DFT-r2SCAN predicts that fluorite-type PtGa2 [Fm-3m] has a V/N of 17.4 Å3/atom. As measured, it has a volume of 17.21 Å³/atom (diffraction).
DFT-PBE gives body-centered cubic Nb a V/N of 18.1 Å3/atom. When Nb (Im-3m) is measured, the volume is 18.07 Å³/atom (diffraction).
PET-OMAD-S (machine-learned potential) gives Sc4SeN3 [#221] a V/N of 13.4 Å3/atom.
PET-OMAD-S (machine-learned potential) gives AgSbTe2 [R-3m] a V/N of 27.0 Å3/atom. In the lab, AgSbTe2 (P4/mmm) shows a volume of 27.91 Å³/atom (293 K, diffraction).
revPBE gives TiW3Al2C2 [P3m1] a V/N of 13.5 Å3/atom.
DFT-PBE predicts that Rb2SiF6 [#225] has a V/N of 17.8 Å3/atom.
TPSS predicts that CaGaSiH [P3m1] has a V/N of 17.0 Å3/atom. Measurements on it find a volume of 17.26 Å³/atom (diffraction).
revPBE predicts that ordered Mg0.5Cd0.5Se [#166] has a V/N of 23.2 Å3/atom.
DFT-PBE gives xenotime YPO4 a V/N of 12.2 Å3/atom. In the lab, it shows a volume of 11.94 Å³/atom (diffraction).
DFT-r2SCAN predicts that alpha-Bi has a V/N of 36.6 Å3/atom. Measurements on Bi (R-3m) find a volume of 35.38 Å³/atom (diffraction).
DFT-PBEsol gives alpha-Ti (+0.8% (0001) biaxial strain) a V/N of 16.9 Å3/atom. Measurements on unstrained Ti (P63/mmc) find a volume of 17.66 Å³/atom (diffraction).
PET-MAD-S 1.6 (machine-learned potential) gives CrB-type CaSi (at 2 GPa) a V/N of 22.9 Å3/atom. Experiment gives CaSi (Cmcm) at ambient pressure a volume of 24.22 Å³/atom (diffraction).
DFT-PBEsol predicts that the strontium cadmium antimonide SrCd2Sb2 [#164] has a V/N of 29.6 Å3/atom. In experiments on it, the volume is 30.04 Å³/atom (diffraction).
DFT-r2SCAN predicts that AlB2-type TiB2 [#191] (-4.5% (0001) biaxial strain) has a V/N of 7.9 Å3/atom. As measured, unstrained TiB2 (P6/mmm) has a volume of 8.55 Å³/atom (diffraction).
DFT-PBE gives AlB2-type YB2 [P6/mmm] (at 8 GPa) a V/N of 11.5 Å3/atom. Experimentally, YB2 (P6/mmm) at ambient pressure has a volume of 12.12 Å³/atom (diffraction).
DFT (LDA) gives B2 CsBr a V/N of 35.7 Å3/atom.
DFT-r2SCAN predicts that NaCl-type BaS has a V/N of 33.1 Å3/atom. Experiment gives BaS (Fm-3m) a volume of 32.58 Å³/atom (diffraction).
DFT-PBE gives the tungsten iridium germanide WIrGe2 [#225] a V/N of 15.0 Å3/atom.
PET-OMAD-S (machine-learned potential) gives RbKF2 [P4/mmm] a V/N of 20.6 Å3/atom.
WC gives AlB2P2As [#119] a V/N of 15.0 Å3/atom.
DFT (LDA) gives C [#227] (+2% (001) biaxial strain) a V/N of 5.7 Å3/atom. In the lab, unstrained C (Fd-3m) shows a volume of 5.67 Å³/atom (293 K, diffraction).
DFT-r2SCAN predicts that fcc Ca (at 1 GPa) has a V/N of 41.0 Å3/atom. In experiments on Ca (Fm-3m) at ambient pressure, the volume is 43.34 Å³/atom (diffraction).
EAM (force field) gives 4H-Au a V/N of 17.0 Å3/atom. As measured, Au (Fm-3m) has a volume of 16.88 Å³/atom (293 K, diffraction).
DFT-PBEsol predicts that PbSiGe2 [#115] has a V/N of 25.9 Å3/atom.
MS2 predicts that alpha-LiAlO2 [#166] has a V/N of 7.9 Å3/atom. Measurements on LiAlO2 (P41212) find a volume of 10.43 Å³/atom (345 K, diffraction).
DFT-PBE gives rock-salt BaSe (+1.5% (001) biaxial strain) a V/N of 38.1 Å3/atom. When unstrained BaSe (Fm-3m) is measured, the volume is 35.94 Å³/atom (diffraction).
DFT-r2SCAN predicts that B2 RuZr [Pm-3m] has a V/N of 17.3 Å3/atom. When it is measured, the volume is 17.16 Å³/atom (diffraction).
PET-MAD-S 1.6 (machine-learned potential) predicts that LaRuC [P4/nmm] has a V/N of 19.3 Å3/atom.
DFT-PBEsol predicts that the Au-Ag-Sn compound Au2AgSn [#187] has a V/N of 21.1 Å3/atom.
DFT-PBEsol gives the La-Cu compound LaCu2 [#191] (at 7.5 GPa) a V/N of 18.1 Å3/atom. Experimentally, LaCu2 (P6/mmm) at ambient pressure has a volume of 20.76 Å³/atom (diffraction).
PET-OMAD-S (machine-learned potential) gives D022 NbGa3 a V/N of 15.5 Å3/atom. As measured, it has a volume of 15.65 Å³/atom (293 K, diffraction).
r2SCAN+SOC gives the W-Ru-Al compound WRu2Al [#225] a V/N of 14.1 Å3/atom.